PBE run on InBiPI, sheet (remark: doubtful) finished: E_vac − E_CBM = 4.65 eV
r2SCAN run on TaNbN₂ (P3m1) finished: average volume per atom = 13.0 Å3/atom
PBEsol run on rock-salt barium sulphide (Fm-3m), +1% uniaxial strain along [110] (remark: without LO-TO splitting) finished: highest optical phonon frequency at Γ = 149 1/cm; vs experiment: unstrained BaS (Fm-3m): highest zone-centre phonon 150 cm⁻¹ (infrared reflection TO mode)
PBEsol run on sinoite (disilicon dinitride oxide) finished: electron effective mass m* = 0.46 m_e
LDA run on barium iridate (BaIrO₃) (Pm-3m) finished: N(E) within ~0.2 eV of E_F = 0.941 states/eV per atom
PET-MAD-S 1.6 (machine-learned potential) run on D022 zirconium trialuminide finished: ΔE_f = -0.51 eV per atom; vs experiment: ZrAl3 (D023 tetragonal (tI16), I4/mmm): formation enthalpy -206.4 kJ/mol (298 K, solution calorimetry in liquid Al)
PBEsol run on FeB₂N₃ (R32), spins ferromagnetic (remark: doubtful) finished: ΔE_f = -0.51 eV per atom
PBEsol run on SnSi2Ge3 (I-4m2), +0.75% biaxial strain in the (001) plane finished: lowest ω_opt(Γ) (< 0 if imaginary) = 61.16 1/cm
PBEsol run on Ti2Ga (P63/mmc), at 2.5 GPa finished: N(E) within ~0.2 eV of E_F = 1.130 states/eV per atom
r2SCAN run on InGaSe₂ (I222), -0.75% biaxial strain in the (001) plane finished: maximum distance from Ga to its first-shell neighbors = 3.482 Å, out-of-plane strain normal to (001) = 0.596 %
PBEsol run on Sn4SiC3 (P3m1) finished: N(E) within ~0.2 eV of E_F = 0.326 states/eV per atom
PBE+D3(BJ) run on W₂Mo₂STe₇, nanosheet, +1.5% biaxial strain in its plane finished: N(E) within ~0.2 eV of E_F = 0.300 states/eV per atom, strain energy E_s = 4.874 meV/atom, average in-plane stress σ_2D (+ tensile, − compressive) = 2.986 N/m
PBE run on dicobalt silicide (Co₂Si) (Pnma), spins alternating (010) planes finished: N(E) within ~0.4 eV of E_F = 1.039 states/eV per atom, largest on-site spin moment = 0.000 μ_B, ΔE vs. the FM-initialized calculation = 5.01 meV per Co atom
PBEsol run on AgInCr₄Se₈ (F-43m), -1.5% biaxial strain in the (111) plane finished: a = 10.59 Å, density ρ = 5.954 g/cm³, mean nearest-neighbor separation = 2.498 Å, minimum first-shell distance around Ag = 2.537 Å, maximum distance from Ag to its first-shell neighbors = 2.541 Å, out-of-plane strain normal to (111) = 1.414 %
SevenNet-l3i5+D3(BJ) (machine-learned potential) run on GaAlAsSb (R3m), +1.5% shear strain between [1-100] and [11-20] finished: lowest ω_opt(Γ) (< 0 if imaginary) = 58.84 1/cm
PET-MAD-S 1.6+D3(BJ) (machine-learned potential) run on Ga₃As₂P (P3m1) finished: elastic stiffness c44 = 38.45 GPa, Hill-averaged Poisson ratio = 0.241, empirical-model Hv = 6.624 GPa, polycrystalline longitudinal elastic wave velocity v_l = 5.069 km s⁻¹, speed of sound (shear waves, polycrystal) = 2.961 km s⁻¹, Debye temperature from elastic constants = 351.2 K
PBE run on Mg₂Tm₁₂V₂Fe (I4/mmm) finished: average volume per atom = 26.5 Å3/atom
r²SCAN+D3(BJ) run on TaMo₂ReS₈ (Pmm2), -1% biaxial strain in the (010) plane finished: a = 3.150 Å, lattice parameter b = 12.41 Å, unit-cell parameter c = 5.460 Å, density ρ = 6.346 g/cm³, mean nearest-neighbor separation = 2.394 Å, minimum first-shell distance around S = 2.386 Å
PBE run on Ta₂CrN₃ (P-6m2), at 4 GPa finished: average volume per atom = 10.0 Å3/atom
WC run on rock-salt niobium monocarbide, at 4.5 GPa finished: N(E) within ~0.2 eV of E_F = 0.355 states/eV per atom, mean Fermi velocity ⟨v_F⟩ = 8.281 10⁵ m/s
PBE run on Fe3SSe2 (P-6m2) finished: average volume per atom = 15.2 Å3/atom
PBEsol run on BST50 (BaSrTi₂O₆) (I4mm), +4.5% uniaxial strain along [100] (remark: doubtful) finished: minimum first-shell distance around O = 1.899 Å, maximum distance from O to its first-shell neighbors = 2.004 Å
PBEsol run on gallium(II) telluride (GaTe), nanosheet finished: electron effective mass m* = 0.27 m_e
r2SCAN run on Bi2RuFeO6 (R3) (remark: not the ground state; doubtful: it includes the strain energy of another functional's geometry) finished: ΔE_f = -1.23 eV per atom